trigonal Sc2HfIr2 (space group No. 164) was studied in rev-vdW-DF2 (remark: doubtful: it includes the strain energy of another functional's geometry), where its formation enthalpy equals -0.88 eV per atom.
monoclinic ordered K1.5Na0.5N2Br (space group No. 8) was studied in BEEF-vdW (remark: doubtful: it includes the strain energy of another functional's geometry), where its formation enthalpy equals -0.80 eV per atom.
Within DFT-r2SCAN, triclinic RbCdIrI3BrCl2 (space group No. 1) is found to have a formation enthalpy of -1.03 eV per atom.
Within DFT-r2SCAN, tetragonal ordered Ga2Si0.5Ge0.5S (space group No. 82) is found to have a formation enthalpy of -0.37 eV per atom.
monoclinic CoNi3Al2 (space group No. 10) was studied in MACE-MPA-0 (machine-learned potential), where its formation enthalpy equals -0.40 eV per atom.
cubic Cu3PSe4 (copper selenophosphate) (space group No. 215) was studied in optB86b-vdW (remark: doubtful: it includes the strain energy of another functional's geometry), where its formation enthalpy equals -0.09 eV per atom.
Within r2SCAN+D3(BJ), Bi4As2Se3 (space group P-3m1) is found to have a formation enthalpy of -0.23 eV per atom.
Within DFT-PBEsol, orthorhombic PbSbO2I (space group No. 63) is found to have a formation enthalpy of -1.21 eV per atom.
Within DFT-PBEsol, A15 Nb3Sn (space group Pm-3n) is found to have a formation enthalpy of -0.22 eV per atom. Experiment gives NbSn0.3333 (alloy, Pm-3n) a formation enthalpy of -21.59 kJ/mol (298 K, Knudsen effusion mass spectrometry at high temperature).
cubic GaO (gallium monoxide) (space group No. 216) was studied in DFT-PBEsol, where its formation enthalpy equals -1.07 eV per atom.
Within DFT (LDA), FeCu2In4 (space group I4/mmm) (remark: not the ground state; doubtful: it includes the strain energy of another functional's geometry) is found to have a formation enthalpy of 0.16 eV per atom.
rhombohedral Sc3C2 (space group No. 167) was studied in PET-OMAD-S (machine-learned potential), where its formation enthalpy equals -0.49 eV per atom.
rhombohedral ordered Cu3Se0.5S1.5 (space group No. 146) was studied in MACE-MPA-0 (machine-learned potential), where its formation enthalpy equals -0.14 eV per atom.
Cd5S3SeTe (space group Imm2) was studied in DFT-PBEsol, where its formation enthalpy equals -0.56 eV per atom.
Within MS-B86bl, monoclinic ordered CuGaSe0.5S1.5 (space group No. 5) is found to have a formation enthalpy of -0.46 eV per atom.
Within DFT-r2SCAN, tetragonal CaLa2GeN (space group No. 123) is found to have a formation enthalpy of -1.05 eV per atom.
orthorhombic ordered In0.5Ga0.5SbP2 (space group No. 38) was studied in PET-OMat-S (machine-learned potential), where its formation enthalpy equals 0.05 eV per atom.
Within rev-vdW-DF2, Ni4AgIn (space group Cmmm) is found to have a formation enthalpy of 0.05 eV per atom.
cubic Mo6GaGe (space group No. 200) was studied in PET-OMAD-S (machine-learned potential), where its formation enthalpy equals -0.21 eV per atom.
monoclinic TaW2Ti (space group No. 6) was studied in optB86b-vdW, where its formation enthalpy equals -0.04 eV per atom.
rhombohedral RbAuF6 (space group No. 148) was studied in SevenNet-0+D3(BJ) (machine-learned potential), where its formation enthalpy equals -1.49 eV per atom.
monoclinic ordered MgBiS2I0.5Br0.5 (space group No. 8) was studied in MS-B86bl, where its formation enthalpy equals -0.80 eV per atom.
Within DFT-r2SCAN, rhombohedral Ta2W4Ti (space group No. 166) is found to have a formation enthalpy of -0.04 eV per atom.
tetragonal Co2CuSi2 (space group No. 127) was studied in MACE-MPA-0 (machine-learned potential), where its formation enthalpy equals -0.38 eV per atom.
Within DFT (LDA), tetragonal LaTi2GaC (space group No. 123) (remark: doubtful: it includes the strain energy of another functional's geometry) is found to have a formation enthalpy of -0.17 eV per atom.
Pb3Zn2S3Te2 (space group R3m) was studied in DFT-r2SCAN, where its formation enthalpy equals -0.48 eV per atom.
Within MACE-MPA-0 (machine-learned potential), tetragonal CrW3Cu4Al4 (space group No. 107) is found to have a formation enthalpy of -0.07 eV per atom.
orthorhombic TiMo3B4 (space group No. 25) was studied in PET-OMAD-S (machine-learned potential), where its formation enthalpy equals -0.72 eV per atom.
monoclinic ordered Cs1.5Rb0.5CuAs (space group No. 6) was studied in DFT (LDA) (remark: doubtful: it includes the strain energy of another functional's geometry), where its formation enthalpy equals -0.33 eV per atom.
monoclinic MgHfSiO5 (space group No. 9) was studied in MACE-MPA-0 (machine-learned potential), where its formation enthalpy equals -3.20 eV per atom.
Within optB86b-vdW, cubic VRhGe (space group No. 216) is found to have a formation enthalpy of -0.39 eV per atom.
Within DFT-HSE06, hexagonal Sc3GaC (space group No. 194) is found to have a formation enthalpy of -0.69 eV per atom.